Computed values

compound; symmetry; case; theory; remark; result; experimental value
hexagonal Mg3La3RuPd2; P-62m, #189; -; PET-OMat-S (machine-learned potential); -; "Hill-averaged shear modulus GH 15.48 GPa; E_Hill 42.75 GPa; elastic constant C11 71.62 GPa; elastic constant C12 50.20 GPa; elastic constant C13 55.38 GPa; elastic constant C33 75.57 GPa"; -
tetragonal Ir8Si; I4/mmm, #139; -; DFT (r2SCAN); -; "elastic constant C33 500.5 GPa; elastic constant C44 176.9 GPa; polycrystalline Poisson's ratio ν (Hill average) 0.346; longitudinal acoustic velocity (polycrystalline average) 4.948 km/s; transverse acoustic velocity vT in polycrystalline form 2.398 km/s; Debye characteristic temperature from elastic data 332.6 K"; -
trigonal Ag2CrS2F; P-3m1, #164; parallel spin configuration; LDA+U; -; net magnetization 0.50 μ_B/atom; -
orthorhombic Ni3AgCuGa3; Pmm2, #25; ε_biax = +1.5% in the (100) plane; PET-MAD-S 1.6 (machine-learned potential); -; "ΔE vs. the undeformed cell 3.243 meV atom⁻¹; mean biaxial stress (tension positive) 2.616 GPa"; -
trigonal Nb6C5As; P-31m, #162; -; DFT-PBEsol; -; density of states N(E) averaged over approximately EF ± 0.4 eV 0.472 states/eV per atom; -
cubic Ag3NO4; P-43m, #215; -; MACE-MPA-0 (machine-learned potential); -; bulk modulus B0 67 GPa; -
rhombohedral ordered Hg0.5Mg0.5S; R3m, #160; -; AM05; -; volume 24.7 A^3/atom; -
B19 TiAu; Pmma; -; DFT (r2SCAN); -; "density of states N(E) averaged over approximately EF ± 0.2 eV 0.704 states/eV per atom; mean Fermi velocity ⟨vF⟩ 3.793 10⁵ m/s; spin polarization P close to the Fermi level 19.65 %; maximum local spin moment 0.875 μ_B"; ordered moment = 0.15 μB (orthorhombic Pmma, for Ti, neutron diffraction)
cubic ScNi4Zn; F-43m, #216; -; MACE-MPA-0 (machine-learned potential); -; volume 12.9 A^3/atom; -
tetragonal Ir2CoPt; P4mm, #99; moments alternating up-down-up-down; DFT-PBEsol; -; average nearest-neighbor distance 2.610 Å; -
BaLi2Ga; R-3m; on the lattice of BaCu2Ga; hybrid DFT (HSE06); -; "density of states N(E) averaged over approximately EF ± 0.2 eV 0.389 states/eV per atom; mean Fermi velocity ⟨vF⟩ 5.752 10⁵ m/s"; -
tetragonal Ti2NbGe2; P4/mbm, #127; -; hybrid DFT (HSE06); -; calculated bandgap energy 0.00 eV; -
orthorhombic FeRhNi4; Amm2, #38; ε_biax = +1% in the (001) plane; PET-OMat-S (machine-learned potential); -; volume 11.7 A^3/atom; -
hexagonal BaSn2; P6/mmm, #191; -; rev-vdW-DF2; -; volume 36.8 A^3/atom; BaSn2 (P-3m1): volume = 34.65 Å³/atom (293 K, diffraction)
monoclinic Mg3CdPbSeTe4; Cm, #8; -; DFT-PBEsol; -; heat of formation -0.63 eV/atom; -
trigonal W4RuRhAl6; P-3m1, #164; -; MVS; -; density of states N(E) averaged over approximately EF ± 0.4 eV 0.410 states/eV per atom; -
monoclinic PdAuIn3; P2/m, #10; -; BLYP; doubtful: it includes the strain energy of another functional's geometry; heat of formation -0.20 eV/atom; -
monoclinic Ba2AgGa2O6; C2/m, #12; -; WC; -; density of states N(E) averaged over approximately EF ± 0.4 eV 0.188 states/eV per atom; -
orthorhombic WRu2Al6; Fmmm, #69; -; MS0; -; calculated bandgap energy 0.00 eV; -
triclinic C14H16N2Te6; P-1, #2; under 4 GPa pressure; r2SCAN+D3(BJ); -; "cell parameter a 4.359 Å; length of lattice vector b 10.03 Å; lattice parameter c 10.06 Å; calculated density 3.783 g/cm³; average nearest-neighbor distance 1.295 Å; mean first-shell distance at the Te site 2.087 Å"; -
hexagonal NbMo3S4Se4; P-6m2, #187; -; r2SCAN+D3(BJ); -; calculated bandgap energy 0.00 eV; -
orthorhombic TaNiGe; Pnma, #62; -; hybrid DFT (HSE06); -; density of states N(E) averaged over approximately EF ± 0.4 eV 0.362 states/eV per atom; -
rhombohedral Cs2Rb2KCuP2; R-3m, #166; -; DFT (r2SCAN); -; volume 34.0 A^3/atom; -
tetragonal La2MnIr3As4; P-4m2, #115; -; DFT (r2SCAN); -; volume 19.1 A^3/atom; -
cinnabar mercury telluride; -; under uniaxial strain of -3.6% in the [0001] direction; MN12-L; -; optical transition energy (median) 2.912 eV; -
Ti3TaAl2N2; P-3m1; P-3m1 order with 0% unlike pairs; DFT-PBEsol; -; volume 13.0 A^3/atom; -
chalcopyrite CuBSe2; -; ε_biax = -1.5% in the (001) plane; PET-MAD-S 1.6+D3(BJ) (machine-learned potential); -; volume 16.4 A^3/atom; -
Ag2O; R-3m; -; vdW-DF2; -; calculated bandgap energy 0.00 eV; Ag2O (Pn-3m): band gap = 1.2 eV (approximate value)
monoclinic ZnSb2O6 (zinc antimonate); C2/m, #12; under 20 GPa pressure; DFT (r2SCAN); -; calculated lowest direct bandgap 2.046 eV; ZnSb2O6 (P42/mnm) at ambient pressure: band gap = 3.35 eV (powder, UV-vis diffuse reflectance)
Rb2Ag2HfTe4; C2/m; -; SOGGA; -; volume 30.0 A^3/atom; -
hexagonal ordered TaRhGa0.5Al0.5; P-6m2, #187; -; rev-vdW-DF2; -; density of states N(E) averaged over approximately EF ± 0.2 eV 0.535 states/eV per atom; -
hexagonal VZnGa; P63/mmc, #194; -; DFT (r2SCAN); -; "density of states N(E) averaged over approximately EF ± 0.2 eV 0.564 states/eV per atom; spin polarization P close to the Fermi level 6.13 %; maximum local spin moment 1.651 μ_B"; -